* MoLa6O12 [R-3]: r²SCAN lattice thermal conductivity along the most conductive direction at 300 K (BTE, r2SCAN) 3.42 W/m·K
* CoNa3O3 [P-1]: Boltzmann equation in r2SCAN (remark: without scattering by spins) maximum-to-minimum directional phonon thermal conductivity ratio at 300 K from the r²SCAN functional 1.18, lowest directional κ_L at 300 K (r2SCAN) 2.64 W/m·K, directionally averaged lattice thermal conductivity κ_L at 300 K from the r2SCAN phonon BTE 2.87 W/m·K
* MgTiN2 [R-3m]: r2SCAN with the gap of HSE06, with independent particles Im(ñ) of the film at 633 nm 0.00, 633 nm refractive index (RI) of the film 3.25
* Sc3AsTe2 [R-3m], spin-orbit: if heavy: the Boltzmann equation for a metal (on r2SCAN's electron-phonon coupling, with PBEsol's spin-orbit correction) intrinsic (phonon-limited) resistivity ρ at 300 K 38.12 μΩ·cm, lowest principal value of ρ_e-ph at 300 K from r2SCAN with any correction for spin-orbit interaction 34.15 μΩ·cm, maximum-to-minimum directional resistivity ratio from r2SCAN with any spin-orbit coupling correction 1.45, electron mean free path λ at 300 K (r2SCAN, with any SOC correction) 4.9 nm, τ_Drude (300 K, r2SCAN, SOC-corrected where applicable) 11.8 fs, r2SCAN square-wire resistivity ρ (w = 8 nm, T = 300 K, any SOC correction included) 50.7 μΩ·cm
* Ga2Mg2Te5 [P-3m1], start: HSE06: GW (G0W0@HSE06) calculated band gap 1.2 eV
* MnSc2H6 [Fm-3m]: r²SCAN maximum local magnetic moment 0.23 Bohr magnetons, J_s 0.11 T, magnitude of the spin polarization at the Fermi level 60 %, energy advantage of parallel spin alignment over the best alternative arrangement 26 meV per magnetic atom
* Sc2GeTe4 [R-3m]: r²SCAN rigidity modulus 16 GPa, E-modulus 40 GPa
* Zr4Co2In5 [P2/m]: r2SCAN, with independent particles Im(ñ) of the film at 365 nm 3.05, 365 nm refractive index (RI) of the film 2.87
* Au3Ta [Pm-3m]: r²SCAN formation energy per atom 0.3 eV atom⁻¹
* NbMoGaC [P63mc]: r²SCAN ρ_calc 8.12 g/cc, E_hull (compound itself excluded from the hull) 52 meV/atom, cohesive energy 6.00 eV atom⁻¹, DOS at E_F 0.53 per eV per atom
* B2 CoAl [Pm-3m]: r2SCAN+rVV10 formation energy per atom -0.5 eV atom⁻¹ [measured: formation enthalpy = -26.4 kcal/mol (298 K)]
* Zn2Ag4Y [I4/mmm], (110)-oriented surface: r²SCAN surface formation energy 1.0 J m⁻²
* α-HgS: r2SCAN+rVV10 net magnetic moment μ 0.0 μ_B/atom
* Cs2SnSe3 [C2/m]: HSE06 cell volume per atom 42 Å³/atom [measured: volume = 41.20 Å³/atom (diffraction)]
* SnFeAg2Se4 [I-42m]: r²SCAN rigidity modulus 15 GPa, E-modulus 41 GPa
* Ti2Sm2O7 [Fd-3m]: HSE06 (remark: 4f moments left out) net magnetic moment μ 0.0 μ_B/atom
* Cu3PdLa2 [Fmmm]: r²SCAN K_0 77 GPa
* stannite-type InZn2CuS4: strained cells' stresses (r2SCAN+rVV10) longitudinal modulus used as AMSET input 120 GPa
* ordered Hf1.5Zr0.5N [C2/m], (112)-oriented surface: r²SCAN work function Φ 3.9 eV
* Ga3PtY4 [Imm2]: r²SCAN net magnetic moment μ 0.0 μ_B/atom
* PbSb2O6-type CaSb2O6 [P-31m]: Boltzmann equation in r2SCAN κ_L,max/κ_L,min at 300 K (r2SCAN, BTE) 2.72, lowest directional κ_L at 300 K (r2SCAN, phonon BTE) 6.12 W/m·K, mean fractional phonon linewidth ⟨Γ/ω⟩ at T = 300 K from r²SCAN 0.9 %, directionally averaged lattice thermal conductivity κ_L at 300 K from the r2SCAN phonon BTE 13.15 W/m·K
* BiYO3 [R3c]: rev-vdW-DF2 formation energy per atom -2.5 eV atom⁻¹
* TiHf2O6 [C2/c], (110)-oriented surface: r²SCAN surface formation energy 1.3 J m⁻²
* Ga2MgGeN4 [I-42m], (102)-oriented surface: r2SCAN+rVV10 surface formation energy 2.2 J m⁻²